Q: What does r²SCAN+rVV10 give for BaBi3 in C2/m?
A: The volume is 37.2 Å³ per atom.

Q: What does r²SCAN+rVV10 give for Ga2Ge3Bi5 in R-3m?
A: The volume is 30.5 Å³ per atom.

Q: What does DFT-r2SCAN give for Ni3Pt4 in I4/mmm?
A: The volume is 13.4 Å³ per atom.

Q: What does DFT-r2SCAN give for CuSi2 in Pmma?
A: The volume is 16.6 Å³ per atom.

Q: What does DFT-r2SCAN give for Cu2PtZrO5 in Pnma?
A: The volume is 12.2 Å³ per atom.

Q: What does r²SCAN+U give for Ag3NiNbO5 in P-1?
A: The volume is 13.7 Å³ per atom.

Q: What does DFT-r2SCAN give for Ba2MoN2 in I4/mmm?
A: The volume is 23.1 Å³ per atom.

Task: estimate the r²SCAN+U result for NiCr2ZrO6 in R3.
Answer: volume 10.6 Å³ per atom

Task: estimate the r²SCAN+rVV10 result for Zn4Sn5Sb6Te in F-43m.
Answer: volume 31.1 Å³ per atom

Q: What does r²SCAN+U give for TiGeO2 in P2/m?
A: The volume is 15.6 Å³ per atom.

Q: What does r²SCAN+U give for Fe3O5 in C2/c?
A: The volume is 10.3 Å³ per atom.

Q: What does DFT-r2SCAN give for Mn3Ni24Ge5 in R-3m?
A: The volume is 11.1 Å³ per atom.

Task: estimate the r²SCAN+rVV10 result for P8O17 in P21/m.
Answer: volume 12.2 Å³ per atom

Q: What does r²SCAN+rVV10 give for CuPI5 in P-1?
A: The volume is 36.9 Å³ per atom.

Q: What does DFT-r2SCAN give for Nb5B3 in Cmcm?
A: The volume is 13.1 Å³ per atom.

Task: estimate the DFT-r2SCAN result for Rb2BaTe2O8 in R-3m.
Answer: volume 18.7 Å³ per atom

Q: What does r²SCAN+rVV10 give for Ni2HfZrS6 in P3m1?
A: The volume is 18.6 Å³ per atom.

Q: What does r²SCAN+U give for Zn7Mo6O24 in P-1?
A: The volume is 13.8 Å³ per atom.

Q: What does DFT-r2SCAN give for SiF4 in I-43m?
A: The volume is 15.5 Å³ per atom.
Experimentally, it has a volume of 15.83 Å³/atom (diffraction).

Task: estimate the r²SCAN+U result for Cu20Fe2O13 in C2.
Answer: volume 13.3 Å³ per atom

Task: estimate the r²SCAN+rVV10 result for La2ZnRhSe6 in P21/c.
Answer: volume 22.8 Å³ per atom

Task: estimate the DFT-r2SCAN result for Ga4O5 in Cm.
Answer: volume 11.4 Å³ per atom

Task: estimate the r²SCAN+rVV10 result for Au6AlP3 in P-1.
Answer: volume 18.0 Å³ per atom

Q: What does DFT-r2SCAN give for BeAlBO4 in Pnma?
A: The volume is 7.3 Å³ per atom.